Computed values

Ti (space group Cccm) by r2SCAN+SOC => density of states within about 0.2 eV of the Fermi level 1.942 states/eV per atom
Sc2W (space group I4/mmm) by rMS-RPBEl => density of states within about 0.2 eV of the Fermi level 1.498 states/eV per atom, mean Fermi velocity 3.130 10⁵ m/s
CoNi7 (space group Fm-3m), -1.5% biaxial strain in the (001) plane by DFT-PBEsol => density of states within about 0.2 eV of the Fermi level 1.546 states/eV per atom, spin polarisation near the Fermi level -80.11 %, largest spin moment on one atom 1.670 μB, energy relative to the unstrained cell 4.783 meV/atom, mean in-plane stress, positive in tension -4.965 GPa
MnB4 (space group Immm) by DFT-r2SCAN => density of states within about 0.2 eV of the Fermi level 0.089 states/eV per atom, spin polarisation near the Fermi level -19.55 %, largest spin moment on one atom 0.750 μB
Ti5Al (space group Cmmm) by DFT (LDA) (remark: doubtful: the average over energy may be far from the value at the Fermi level itself, and can even change the other way) => density of states within about 0.2 eV of the Fermi level 1.323 states/eV per atom
VCoGe2 (space group P4/nmm) by DFT (LDA) => density of states within about 0.2 eV of the Fermi level 0.742 states/eV per atom
Nb2Mo2AgCu3 (space group P4mm) by TM => density of states within about 0.2 eV of the Fermi level 0.800 states/eV per atom
BaYMn4P4 (space group P4/mmm), at 1.5 GPa by DFT (LDA) => density of states within about 0.2 eV of the Fermi level 0.883 states/eV per atom, spin polarisation near the Fermi level -14.69 %, largest spin moment on one atom 0.390 μB
TiMo3 (space group Immm) by DFT-r2SCAN => density of states within about 0.2 eV of the Fermi level 0.687 states/eV per atom
PdNb2Te6 (space group C2/m), -1.5% uniaxial strain along [010] by r2SCAN+rVV10 => density of states within about 0.2 eV of the Fermi level 0.247 states/eV per atom, energy relative to the unstrained cell 1.528 meV/atom, uniaxial stress, positive in tension -1.258 GPa
Pb2FeTaO6 (space group Pmm2), +2% uniaxial strain along [001], other dimensions held by DFT-PBEsol (remark: not the ground state) => density of states within about 0.2 eV of the Fermi level 0.295 states/eV per atom, spin polarisation near the Fermi level -50.41 %, largest spin moment on one atom 3.458 μB, energy relative to the unstrained cell 2.340 meV/atom, uniaxial stress, positive in tension 3.087 GPa [experiment: unstrained Pb2FeTaO6 (alloy, R3m): ordered moment = 3.08 μB (for Fe, 10 K, neutron powder diffraction)]
CaAu5Pb2 (space group Immm) by DFT (LDA) => density of states within about 0.2 eV of the Fermi level 0.326 states/eV per atom
Mg5Hf3 (space group I4/mmm) by LAK => density of states within about 0.2 eV of the Fermi level 0.860 states/eV per atom
Ge5Si4C (space group Imm2), +1% biaxial strain in the (001) plane by DFT-PBEsol => density of states within about 0.2 eV of the Fermi level 0.130 states/eV per atom, energy relative to the unstrained cell 1.805 meV/atom, mean in-plane stress, positive in tension 1.537 GPa
B2 RuAl, +1.6% biaxial strain in the (110) plane, other dimensions held by HISS+SOC => density of states within about 0.2 eV of the Fermi level 0.576 states/eV per atom, mean Fermi velocity 6.742 10⁵ m/s, energy relative to the unstrained cell 10.86 meV/atom, mean in-plane stress, positive in tension 8.076 GPa
Y2Cr2C3 (space group C2/m) by r2SCAN+rVV10+SOC => density of states within about 0.2 eV of the Fermi level 0.626 states/eV per atom